crystal	symmetry	system	theory	remark	result	expt.
NiCuAl₃	P3m1	(112̄0) surface, 4.1 Å slab	PBE	-	work function 4.55 eV	-
ordered Mg₀.₅Zn₀.₅O	Cm	-	HSE06@PBE	-	theoretical min. direct gap 3.728 eV	Mg0.5Zn0.5O (alloy, P63mc): band gap 4.5 eV (film)
ordered In₀.₆₂₅Ga₀.₂₅Al₀.₁₂₅Sb	Amm2	neutral In-on-Sb antisite (next to 2 Ga and 2 In), supercell size: 32 atoms	r2SCAN	-	mean radial displacement of the defect's first coordination shell (positive outward) -0.027 Å; largest displacement of a host atom 0.119 Å	-
B₂Al₃P₄As	R3m	neutral missing P atom (site 3 of 4), supercell size: 40 atoms	r2SCAN+D3(BJ)	-	total magnetization of the cell 1 Bohr magnetons; largest atomic spin magnetic moment 0.302 Bohr magnetons	-
HfTi2	P-3m1	neutral Ti-on-Hf antisite, 24-atom cell	AM05	doubtful: the average over energy may be far from the value at the Fermi level itself, and can even change the other way	electronic DOS in a window of about ±0.4 eV centered on the Fermi energy 1.186 states/eV per atom	-
ordered W₀.₅Mo₀.₅S₀.₅Te₁.₅	P3m1	neutral S-on-Te antisite (site 1 of 3), (0001) biaxial strain ε = +2.4% (indexed on the ordered crystal's axes), 24 atoms per cell, elemental reference states	TPSS	doubtful: it includes the strain energy of another functional's geometry	formation energy E_f -0.92 eV	-
CdPd₅Au₃In₃Sn₃	Cm	closely spaced impurity pair	r2SCAN	-	electronic DOS in a window of about ±0.4 eV centered on the Fermi energy 0.315 states/eV per atom	-
ordered Hf₀.₅Zr₀.₅O₂	Pc	neutral missing O atom (site 3 of 4), supercell size: 24 atoms	PBE0@PBE	-	theoretical largest spacing between adjacent energy levels near the Fermi level 3.257 eV; theoretical energy gap between occupied and unoccupied states 2.761 eV	-
beta-strontium disilicide	I4₁/amd	(110) surface, 7.9 Å slab	PBE	-	average nearest-neighbour interatomic distance 2.611 Å; film thickness (nucleus to nucleus) 6.344 Å; shortest interatomic distance 2.307 Å	-
skippenite (Bi₂Se₂Te)	-	neutral interstitial Li, 35-atom host supercell, chemical potentials taken from the elemental phases	LDA	doubtful: it includes the strain energy of another functional's geometry	formation energy E_f -1.38 eV	-
ordered Cd₀.₆Hg₀.₄S₀.₈Se₀.₂	Cm	-	PBE	-	lattice constant a 7.360 Å; unit-cell parameter b 4.249 Å; unit cell dimension c 17.49 Å	-
CsCNO	Pnma	(001) surface, 11.2 Å slab	HSE06@PBE	-	ionization potential 6.65 eV	-
ordered In₀.₅Ga₀.₅AlO₃	R3	-	HSE06@PBE	-	theoretical band gap 4.90 eV	-
Ta₃Ti₂C₅	C2/m	-	LAK	-	electronic DOS in a window of about ±0.4 eV centered on the Fermi energy 0.272 states/eV per atom	-
ordered Ge₀.₅Si₂.₅N₄	Pm	O at the N position (site 1 of 8), site fraction 1/16	PBEsol+D3(BJ)	-	total magnetization of the cell 1 Bohr magnetons; largest atomic spin magnetic moment 0.401 Bohr magnetons	-
Al₂GaB₃P₆	Cm	-	PBE	-	compression modulus 102 GPa	-
Pt2GeSi	Pmn21	-	PBE	-	V/N 16.1 A^3/atom	-
ZrVN₂	P3̄m1	(0001) biaxial strain ε∥ = -4.5%, ordered-cell indexing	LDA	-	electronic DOS in a window of about ±0.4 eV centered on the Fermi energy 0.532 states/eV per atom	-
niobium digermanide (NbGe₂)	I4/mmm	(001) surface, 12.7 Å slab	SevenNet-0 (machine-learned potential)	-	surface formation energy 0.70 J/m²	-
CdZnAsI	R3m	-	PBEsol	-	theoretical band gap 0.00 eV	-
Pb2TeS	P4/mmm	-	PW91	-	V/N 31.4 A^3/atom	-
orthorhombic tridymite (silicon(IV) oxide)	C222₁	(110) surface, 4.3 Å slab	HSE06@PBE	-	ionization potential 9.75 eV	SiO2 (amorphous): ionisation energy 9.4 eV
W3NbS7Se	P3m1	Sb substituting for S (site 5 of 7), 4.76% Sb	GFN1-xTB (tight binding)	-	electronic DOS in a window of about ±0.4 eV centered on the Fermi energy 0.394 states/eV per atom	-
TaRuN	P4/nmm	neutral missing Ta atom, 24-atom host supercell, chemical potentials taken from the elemental phases	PBE	-	formation energy E_f 1.01 eV	-